First-principles data

When MnWO₄ (P1̄) (using the CuWO₄ cell parameters) is calculated with HISS, the calculated band gap is 3.53 eV. When ZnGeN2 (I-42d) (+1% biaxial strain in the (001) plane) is calculated with GGA-PBEsol, the calculated band gap is 1.53 eV. Measurements on unstrained ZnGeN2 (beta-NaFeO2-type orthorhombic, Pna21) find a band gap of 3.4 eV (powder, UV-vis diffuse reflectance). When Mg$_2$CdZn$_3$Se$_6$ (P3m1) is calculated with HSE, the calculated band gap is 2.31 eV. We ran HSEsol on Ba$_2$Au$_2$In (Immm) and found that its calculated band gap is 0.00 eV. When CeOBr (P4/nmm) is calculated with r²SCAN, the calculated band gap is 0.00 eV. We ran TASK on chalcostibite CuSbS2 (Pnma) (+0.5% uniaxial strain along [001]) and found that its calculated band gap is 1.31 eV. In the lab, unstrained CuSbS2 (Pnma) shows a band gap of 1.5 eV (approximate). We ran HSE on YPdZn (Cmcm) and found that its calculated band gap is 0.00 eV. We ran HSE on K2HfCl2I4 (C2/m) (+2.4% uniaxial strain along [001], other dimensions held) and found that its calculated band gap is 3.05 eV. When AlBAs$_2$ (P$\bar{4}$m2) (-1% biaxial strain in the (001) plane) is calculated with AM05, the calculated band gap is 0.46 eV. When Y$_4$PSbBi$_2$ (P2/m) is calculated with HSE, the calculated band gap is 0.00 eV. We ran AM05 on beta-TiCu$_3$ (-3% uniaxial strain along [010]) and found that its calculated band gap is 0.00 eV. We ran TASK on WO3 (Pm-3m) (+2.25% shear strain between [001] and [110]) and found that its calculated band gap is 1.32 eV. In the lab, unstrained WO3 (P21/c) shows a band gap of 2.75 eV. We ran HSEsol on RhCu$_5$ (P4/mmm) and found that its calculated band gap is 0.00 eV. When Na2PbI4 (Cmmm) (-1.2% biaxial strain in the (001) plane) is calculated with mBJ, the calculated band gap is 3.50 eV. When Zr3BN (R-3) is calculated with HISS, the calculated band gap is 0.00 eV. We ran SCAN+rVV10 on TiGa$_2$Al (I$\bar{4}$m2) and found that its calculated band gap is 0.00 eV.